Simulation summary

ordered MnSe0.5S0.5 (P-6m2)
functional: HSE06 hybrid DFT
computed band gap: 2.1 eV

HgNi3O4 (P-3m1), start: HSE06
functional: G0W0 from HSE06
HSE06+G0W0 band gap: 1.56 eV
smallest direct QP gap between same-spin bands from one-shot GW on HSE06: 1.62 eV
CBM exchange splitting (G0W0, HSE06 starting point): 0.00 eV
VBM exchange splitting ΔE_ex (G₀W₀/HSE06): 0.00 eV

Fe12ThO20 (F23)
functional: r2SCAN+U
shear modulus μ: 27 GPa
elastic modulus: 71 GPa

Nb4As3 (Cmcm)
functional: r2SCAN meta-GGA
magnetic moment: 0.0 Bohr magnetons per atom

SrHf2O5 (P1)
functional: r2SCAN meta-GGA
ΔH_f: -3.7 eV atom⁻¹

Zn3GeO5 (P2)
functional: r2SCAN meta-GGA
magnetic moment: 0.0 Bohr magnetons per atom

SrCuTiS3 (Cmcm), double counting: fixed, bands: r2scan, kelvin: 600
functional: r2SCAN+DMFT at 600 K with a fixed double counting, paramagnetic
largest long-time local moment (z component, paramagnetic DMFT): 0.96 μ_B
maximum DMFT instantaneous local moment √⟨m_z²⟩: 1.55 μ_B

zinc-blende cadmium telluride
functional: r2SCAN meta-GGA
electronic contribution to the dielectric constant from r2SCAN: 7.49
measured: electronic permittivity = 7.1 (zincblende, 300 K)

Be15Al4O21 (P31m)
functional: HSE06 hybrid DFT
ΔH_f: -2.9 eV atom⁻¹

CaY5Ni2N6 (P4mm)
functional: DFT (PBEsol)
cell volume per atom: 14 Å³/atom

PO2 (Pnma)
functional: r2SCAN+rVV10
compression modulus: 48 GPa

Ni3SnTe4 (P-3m1)
functional: r2SCAN+rVV10
ΔH_f: -0.3 eV atom⁻¹

ZnBe2Si3N6 (C2)
functional: r2SCAN meta-GGA
electronic contribution to the dielectric constant from r2SCAN: 4.49

chromium diboride (R-3m)
functional: r2SCAN meta-GGA
cell volume per atom: 8 Å³/atom
measured: CrB2 (P6/mmm): volume = 7.82 Å³/atom (diffraction)

CoNiIr2 (I-4m2)
functional: r2SCAN meta-GGA
cell volume per atom: 13 Å³/atom

Ta2NbCo9 (P-3m1)
functional: r2SCAN meta-GGA
magnetic moment: 0.5 Bohr magnetons per atom

AgGaTe2 (I-42d)
functional: a fit to the RPA's screening (on r2SCAN's bands)
inverse screening length: 1.15 Å⁻¹

ordered Rb0.5Li0.5Cl (Cmcm)
functional: r2SCAN meta-GGA
ΔH_f: -2.2 eV atom⁻¹

YFe3Si2 (P63/mmc)
functional: r2SCAN meta-GGA
shear modulus μ: 78 GPa
elastic modulus: 194 GPa

PaNi (P21/m)
functional: r2SCAN meta-GGA
magnetic moment: 0.0 Bohr magnetons per atom

Be2AlO2N (R3m)
functional: r2SCAN meta-GGA
compression modulus: 235 GPa

Mn3RuC (P-4m2)
functional: r2SCAN meta-GGA
density: 7.75 g cm⁻³
atomization energy per atom: 4.69 eV atom⁻¹
density of states at the Fermi energy: 0.838 per eV per atom

Sr4ON2 (P2/m)
functional: r2SCAN meta-GGA
maximum local moment m_max: 0.26 μ_B
saturation magnetization: 0.00 T
Fermi-level spin polarization magnitude: 53 %
FM stabilisation energy against the most favourable competing order: -49 meV per magnetic atom

WTc4 (I4/m)
functional: r2SCAN meta-GGA
compression modulus: 315 GPa

Sr4HfTiO8 (P4/mbm)
functional: r2SCAN meta-GGA
ΔH_f: -3.4 eV atom⁻¹

Ba2InPaO6 (I4/m)
functional: r2SCANh
ΔH_f: -3.2 eV atom⁻¹

LiSr2FeN2 (P42/mnm)
functional: r2SCAN meta-GGA
maximal altermagnetic spin-splitting energy: 0.26 eV
avg. altermagnetic splitting ΔE_avg: 0.062 eV
energy of the lowest non-altermagnetic order relative to the lowest altermagnetic order: 0.4 meV per magnetic atom

SrMn2Co2Ge3 (P4mm)
functional: r2SCAN meta-GGA
shear modulus μ: 40 GPa
elastic modulus: 102 GPa

Zn3Au2F12 (P-1)
functional: the learned potential PET-MAD, at its own relaxed structure and not DFT's
MLIP-relaxed volume: 13.40 Å³/atom
formation energy ΔE_f with structures relaxed and evaluated by a machine-learned interatomic potential: -1.880 eV atom⁻¹
machine-learned force field energy above the hull of competing phases at MLFF-optimised geometries: 64 meV atom⁻¹

carbon dioxide (P42/mnm)
functional: r2SCAN+rVV10
density: 1.81 g cm⁻³
energy above the convex hull of competing phases: 9 meV atom⁻¹
atomization energy per atom: 5.84 eV atom⁻¹
measured: CO2 (cubic, Pa-3): density = 1.56 g/cm³ (194 K)

RuInAs2 (Pmn21)
functional: r2SCAN+rVV10
magnetic moment: 0.0 Bohr magnetons per atom

Ir4B (P63/mmc)
functional: r2SCAN meta-GGA
cell volume per atom: 13 Å³/atom